[r2SCAN] La2ZnAl (Fm-3m): volume per atom = 27.4 Å³/atom
[r2SCAN+rVV10] RbMg4Sb2As (P4/mmm): volume per atom = 28.8 Å³/atom
[r2SCAN+U] CeMoBO6 (P21/c): volume per atom = 12.7 Å³/atom [experiment: volume = 12.64 Å³/atom (173 K, diffraction)]
[r2SCAN] Y4Mg3Pd (P4/mmm): volume per atom = 25.9 Å³/atom
[r2SCAN+rVV10] C10H12BrNO3S (P2_1): volume per atom = 10.1 Å³/atom
[r2SCAN+rVV10] CsAg2ZrCl8 (P-1): volume per atom = 27.0 Å³/atom
[r2SCAN] Ra2CuHgO4 (P4/mmm): volume per atom = 19.2 Å³/atom
[r2SCAN] LaMg5Cu2 (Immm): volume per atom = 21.8 Å³/atom
[r2SCAN+rVV10] C3H3N7O3 (P-1): volume per atom = 10.4 Å³/atom [experiment: volume = 10.86 Å³/atom (150 K, diffraction)]
[r2SCAN+rVV10] TaNiSe5 (Cmcm): volume per atom = 21.4 Å³/atom
[r2SCAN] ZrTi5C6 (C2/m): volume per atom = 10.7 Å³/atom
[r2SCAN+rVV10] SbXeF7 (P21/c): volume per atom = 16.8 Å³/atom
[r2SCAN] Sc3HfGa4 (Pmma): volume per atom = 18.4 Å³/atom
[r2SCAN] Zr3NiAl2C (Fd-3m): volume per atom = 15.9 Å³/atom
[r2SCAN+U] FrCo(SO4)2 (P-1): volume per atom = 15.6 Å³/atom
[r2SCAN] Ca2PdP3 (P2_1/c): volume per atom = 20.2 Å³/atom
[r2SCAN] SrY3 (P-6m2): volume per atom = 37.3 Å³/atom
[r2SCAN] Zr5Co2Pd2 (Cmce): volume per atom = 18.4 Å³/atom
[r2SCAN] Ba4Ga5 (P63/mmc): volume per atom = 30.5 Å³/atom
[r2SCAN] TaAuAl (P4/nmm): volume per atom = 17.1 Å³/atom
[r2SCAN] La4B3C4 (P2/m): volume per atom = 17.1 Å³/atom
[r2SCAN] Nb6CoSn2 (P-62m): volume per atom = 18.2 Å³/atom
[r2SCAN] BaGa2O(BO3)2 (R32): volume per atom = 15.7 Å³/atom [experiment: BaGa2O(BO3)2 (Cmcm): volume = 12.36 Å³/atom (diffraction)]
[r2SCAN] CoIr2Pt (P4mm): volume per atom = 13.8 Å³/atom
[r2SCAN+U] CsCuRhF6 (Imma): volume per atom = 15.7 Å³/atom
[r2SCAN+U] Rb2Ni3InF12 (R-3m): volume per atom = 15.2 Å³/atom
[r2SCAN+U] RbNiScF6 (Imma): volume per atom = 16.3 Å³/atom
[r2SCAN+U+rVV10] Fe2InI8 (Cm): volume per atom = 38.9 Å³/atom
[r2SCAN] ordered BaGa2.5Al1.5 (P-4m2): volume per atom = 22.8 Å³/atom
[r2SCAN] SrCa2Ge4 (Immm): volume per atom = 24.9 Å³/atom
[r2SCAN] AuScS2 (C2/c): volume per atom = 21.8 Å³/atom
[r2SCAN+rVV10] CsRb3Ag2As2 (Pm): volume per atom = 33.0 Å³/atom